DFT results

Calculations on In5P3As2 in Cm (-0.5% uniaxial strain along [001]) with r2SCAN meta-GGA yield a longest distance from As to its first shell of neighbours of 2.633 Å and a mean transverse strain of 0.114 %.
Calculations on PbAl2HfO6 in R32 with r2SCAN meta-GGA yield a hole mass (harmonic mean over directions) of 1.377 m_e.
Calculations on Au₅AgSn₆ in P-3m1, #164 with r2SCAN meta-GGA yield a volume of 23 Å³/atom.
With MACE-MPA-0 (machine-learned potential), we obtain for K₃Ta₂NbS₉ in P4/mmm, #123 a formation energy of -1.0 eV/atom.
With WC, we obtain for dolomite (CaMgC₂O₆) ((0001)-plane biaxial strain: -1.2%) a computed band gap of 5.1 eV.
With DFT-LDA, we obtain for HfZr2TiO8 in Amm2 (remark: doubtful: it includes the strain energy of another functional's geometry) a formation energy of -3.7 eV/atom.
With DFT (PBEsol), we obtain for BaPd₂PAs in P4mm, #99 a lattice constant a of 4.276 Å, a lattice constant c of 5.669 Å, a density of 7.306 g/cm³, a mean distance to the nearest neighbour of 2.629 Å, a shortest distance from Ba to its first shell of neighbours of 3.363 Å and a longest distance from Ba to its first shell of neighbours of 3.625 Å.
With DFT (PBE), we obtain for RbLuSe₂ in R-3m, #166 (+1.5% axial strain in the [0001] direction) (remark: without LO-TO splitting) a highest zone-center phonon frequency of 168 cm-1.
Calculations on LiSn₂As₂ in R-3m, #166 with PET-MAD-S 1.6 (machine-learned potential) yield an elastic constant C44 of 10.58 GPa, a Poisson's ratio (Hill average) of 0.291, a longitudinal speed of sound in a polycrystal of 3.385 km/s, a transverse speed of sound in a polycrystal of 1.838 km/s and an elastic Debye temperature of 213.1 K.
Calculations on MgH₂ in Pnma, #62 with DFT (PBEsol) yield an energy relative to the Pbcn structure of 50.71 meV/atom.
With DFT (PBE), we obtain for Cs2PtCl6 in Fm-3m a volume of 33 Å³/atom. Experimentally, it has a volume of 29.41 Å³/atom (diffraction).
Calculations on cubic perovskite BaMoO₃ in Pm-3m, #221 (4 GPa) with PET-MAD-S 1.6 (machine-learned potential) yield a lowest optical phonon at the zone centre (negative if imaginary) of 152.4 cm⁻¹.